When L12 MnNi3 is calculated with DFT-PBEsol, the energy of formation is -0.09 eV per atom. We ran SevenNet-l3i5 (machine-learned potential) on monoclinic Zr3Ge3N8 (C2, No. 5) and found that its energy of formation is -0.66 eV per atom. When orthorhombic MnFe7B4 (Cmm2, No. 35) is calculated with MACE-MPA-0 (machine-learned potential), the energy of formation is -0.31 eV per atom. We ran DFT-PBE on trigonal HfSi3C2Ge2 (P3m1, No. 156) and found that its energy of formation is 0.07 eV per atom. We ran SevenNet-0 (machine-learned potential) on trigonal MgZnNF (P3m1, No. 156) and found that its energy of formation is -1.08 eV per atom. When orthorhombic PbSi3O8 (Immm, No. 71) is calculated with DFT-PBEsol, the energy of formation is -2.08 eV per atom. We ran DFT (LDA) on rhombohedral Mg2GeSiO6 (R3, No. 146) (remark: doubtful: it includes the strain energy of another functional's geometry) and found that its energy of formation is -2.86 eV per atom. When orthorhombic Ta5WN6 (Pmm2, No. 25) is calculated with PET-OMAD-S (machine-learned potential), the energy of formation is -1.20 eV per atom. When monoclinic Hf3VS8 (P2/m, No. 10) is calculated with PBE+D3(BJ), the energy of formation is -1.47 eV per atom. When monoclinic Ag2BeSiO4 (Pc, No. 7) is calculated with DFT-PBEsol, the energy of formation is -1.77 eV per atom. We ran r2SCAN+D3(BJ)-ATM on TaZrS3Te (P3m1) and found that its energy of formation is -1.21 eV per atom. Experiment gives TiCu (P4/nmm) a formation enthalpy of -19.2 kJ/mol (powder, high-temperature calorimetry). We ran LAK on B2 TiCu (Pm-3m, No. 221) and found that its energy of formation is 0.03 eV per atom. When tetragonal Pb3ZrTi2O9 (P4mm, No. 99) is calculated with LAK, the energy of formation is -2.73 eV per atom. We ran DFT-PBE on HfZr3O8 (P-42m) and found that its energy of formation is -3.45 eV per atom. When ZrRuCo5Ge6 (Cmm2) is calculated with DFT-PBEsol, the energy of formation is -0.37 eV per atom. When trigonal In3Ga2AlSb6 (P3m1, No. 156) is calculated with PET-OMat-S+D3(BJ) (machine-learned potential), the energy of formation is -0.03 eV per atom.